At the HSE level, Na5HF4 [C2/m] shows a theoretical Eg of 5.6 eV.
At the GGA-PBEsol level, NbYO₄ [P4̄m2, no. 115] shows a theoretical Eg of 1.7 eV. Experiment gives NbYO4 (C2/c) a band gap of 4.1 eV.
According to optB86b-vdW, W2TiO6 [P-6m2] has a theoretical Eg of 0.0 eV.
According to HSE12s, CoMo₅ [C2/m, no. 12] has a theoretical Eg of 0.0 eV.
At the DSH level, HAlSeO5 [C2/c] shows a theoretical Eg of 7.8 eV.
At the r²SCANh level, C₁₀H₁₀Cl₂CdN₆O₂ [P1̄, no. 2] (ε_biax = +2.4% in the (001) plane, all other strains zero) shows a theoretical Eg of 3.7 eV.
According to r²SCAN0, Be₂SrNa₂F₈ [R3̄m, no. 166] has a theoretical Eg of 10.7 eV.
According to HSE, rhombohedral perovskite AlBiO₃ (-1% (101̄0) biaxial strain) has a theoretical Eg of 4.1 eV.
At the PBEsol+DMFT level, RhZnTe [F4̄3m, no. 216] shows a theoretical Eg of 0.0 eV.
According to HSE12s, W8Re [I4/mmm] has a theoretical Eg of 0.0 eV.
At the HSE level, NbKO₃ [Amm2, no. 38] (strained +4.5% in shear between [001] and [100]) (remark: doubtful: the cells may differ in a second way, such as a distortion that only some of them made, so their differences needn't come from the stated change) shows a theoretical Eg of 3.7 eV.
At the WC level, PdV₅ [C2/m, no. 12] shows a theoretical Eg of 0.0 eV.
According to r²SCAN, Y₂LaO₄ [Cmcm, no. 63] (-1.5% (001) biaxial strain) has a theoretical Eg of 0.0 eV.
According to HSE, AlGaCo [P4₂/mmc, no. 131] (+3% axial strain along [001] at fixed cross-section) has a theoretical Eg of 0.0 eV.
According to DD-RSH-CAM, Ti₃HfO₈ [Immm, no. 71] has a theoretical Eg of 4.5 eV.
At the GFN1-xTB (tight binding) level, B5N3As2 [Cm] (+2% biaxial strain in the (001) plane, other dimensions held) shows a theoretical Eg of 2.2 eV.
At the GGA-PBEsol level, Zr5NbC5 [C2/m] (+1.5% uniaxial strain along [001]) shows a theoretical Eg of 0.0 eV.
At the BLYP level, Co2AlSn2 [P-3m1] shows a theoretical Eg of 0.0 eV.
At the HISS level, Fe₁₁Si₅ [Pm3̄m, no. 221] shows a theoretical Eg of 0.0 eV.
At the HSE06+D3 level, N [P63/mmc] (+2% biaxial strain in the (0001) plane) shows a theoretical Eg of 9.3 eV. Measurements on N2 (Pa-3) find an optical gap of 8.5 eV (film, 6 K, VUV absorption).
According to HSE, Ni₂WSi₃ [R3m, no. 160] has a theoretical Eg of 0.0 eV.
According to GGA-PBEsol, InSc₂Te [R3̄m, no. 166] has a theoretical Eg of 0.0 eV.
According to GGA-PBEsol, Pd₂Rh₃ [R3̄m, no. 166] has a theoretical Eg of 0.0 eV.
At the r²SCANh level, Sn₄SO₇ [R3, no. 146] (strained +1.5% in shear between [0001] and [11̄00]) shows a theoretical Eg of 1.5 eV.